Computed values

r2SCAN gives MgMn2Bi2 [P-3m1] a computed energy gap of 0.11 eV.
HSE06 predicts that RbHf2N3 [I4/mmm] has a computed energy gap of 2.42 eV.
HSE06+D3 gives Sc3AsSe2Cl2 [Immm] a computed energy gap of 0.90 eV.
r2SCAN+D4 gives 2H-MoSe2 [P63/mmc] a computed energy gap of 1.01 eV. In experiments on it, the band gap is 1.1 eV (2H, bulk, indirect).
HSE06 gives lithium tetrahydrogallate (LiGaH4) [I-4] a computed energy gap of 6.03 eV.
G0W0 with spin-orbit coupling predicts that antimony orthophosphate (SbPO4) [P21/m] has a computed energy gap of 6.57 eV.
r2SCAN gives NaAgF2 [R-3m] a computed energy gap of 2.44 eV.
HSE06 predicts that CsRbS [Pnma] has a computed energy gap of 3.32 eV.
G0W0 with spin-orbit coupling predicts that MgIn2SnP4 [I-42m] has a computed energy gap of 1.88 eV.
an optimally tuned hybrid with spin-orbit coupling gives NaAgTa2O6 [R3] a computed energy gap of 4.85 eV.
HSE06 gives TiIrBi [F-43m] a computed energy gap of 1.38 eV.
G0W0 with spin-orbit coupling predicts that Sn3PF3 [R3c] has a computed energy gap of 2.02 eV.
HSE06 predicts that RbKNa2Br4 [R-3m] has a computed energy gap of 5.43 eV.
r2SCAN+rVV10 predicts that Zn3BeTe4 [I-42m] has a computed energy gap of 2.29 eV.
HSE06 predicts that YAlF6 [R-3] has a computed energy gap of 9.87 eV.
DD-r2SCANH with spin-orbit coupling predicts that Ag2Te3 [C2] has a computed energy gap of 0.69 eV.
r2SCAN gives CuZn5 [Cmmm] a computed energy gap of 0.00 eV.
HSE06 predicts that Li4CaSn4Te7 [P3m1] has a computed energy gap of 0.72 eV.
HSE06 gives NaLi4InO4 [P2/m] a computed energy gap of 4.71 eV.
r2SCAN predicts that cesium strontium iodide (CsSrI3) [Pnma] has a computed energy gap of 4.77 eV.
r2SCAN predicts that BaY2PdO5 [P4/mbm] has a computed energy gap of 2.52 eV.
HSE06 predicts that Cs2Ni3S4 [Fmmm] has a computed energy gap of 2.42 eV.
HSE06 predicts that B1 calcium monotelluride has a computed energy gap of 2.33 eV. As measured, it has an optical gap of 4.1 eV.
HSE06 predicts that lithium aluminum ditelluride (LiAlTe2) [Pna21] has a computed energy gap of 3.14 eV.
HSE06 gives In2TeCl6 [Fm-3m] a computed energy gap of 3.09 eV.
HSE06 gives NaSbBr4 [Pnna] a computed energy gap of 3.28 eV.
r2SCAN gives sodium hexafluoroarsenate(V) (NaAsF6) [Cm] a computed energy gap of 6.42 eV.
HSE06 predicts that sodium stannite (Na2SnO2) [Pbcn] has a computed energy gap of 2.77 eV.
r2SCAN predicts that Rb3YF6 [R-3] has a computed energy gap of 6.99 eV.
PBEsol predicts that Na3SbS4 [I-43m] has a computed energy gap of 1.85 eV.
HSE06 predicts that Sb3AsO6 [P21] has a computed energy gap of 3.21 eV.
HSE06 predicts that CaICl3 [Cm] has a computed energy gap of 2.63 eV.